formula; symmetry; system; measured; method; remark; result
Ti3S2Te4; P3m1; at 2 GPa; -; r2SCAN+rVV10; -; lowest optical phonon frequency at Γ (imaginary shown as negative) 27.05 cm-1
CuHg2AlSe4; I-4; -; -; LDA; -; "shear modulus (VRH average) 21.74 GPa; Young's modulus (Voigt–Reuss–Hill average) 58.75 GPa; elastic modulus C11 84.25 GPa; elastic modulus C12 57.83 GPa; elastic modulus C13 57.16 GPa; elastic modulus C33 80.89 GPa"
Y2IrIn; P4/mmm; -; -; GGA-PBEsol; doubtful; average Fermi velocity 3.405 10⁵ m/s
MgCdZn2S4; Cm; (001)-plane biaxial strain: +2.4%; -; r²SCAN; -; volume per atom 22.1 Å³/atom
CuAu-ordered GaAlN2; P-4m2; at 10 GPa; -; HLE17; -; computed lowest direct bandgap 3.712 eV
Li2CdGeS3Se; Cm; -; -; HSE; -; computed electronic band gap 3.01 eV
LaCuSnS3; P21/m; (001)-plane biaxial strain: +2%; -; GGA-PBEsol; -; volume per atom 23.1 Å³/atom
ordered HgSe0.2Te0.8; I-4m2; -; -; PET-OMat-S (machine-learned potential); -; bulk modulus B_0 33 GPa
Zn4S2SeTe; I-42m; -; -; TPSSh; -; computed electronic band gap 2.12 eV
α-HgS; -; under uniaxial strain of +0.75% in the [0001] direction; unstrained HgS (P3221): volume = 23.55 Å³/atom (diffraction); r2SCAN+D3(BJ); -; volume per atom 24.2 Å³/atom
Cs2PtCl2Br2; Pmm2; (001)-plane biaxial strain: -2%; -; HSE; -; volume per atom 40.0 Å³/atom
Cs2Rb6Te3Se; Fmm2; -; -; SevenNet-0 (machine-learned potential); -; bulk modulus B_0 11 GPa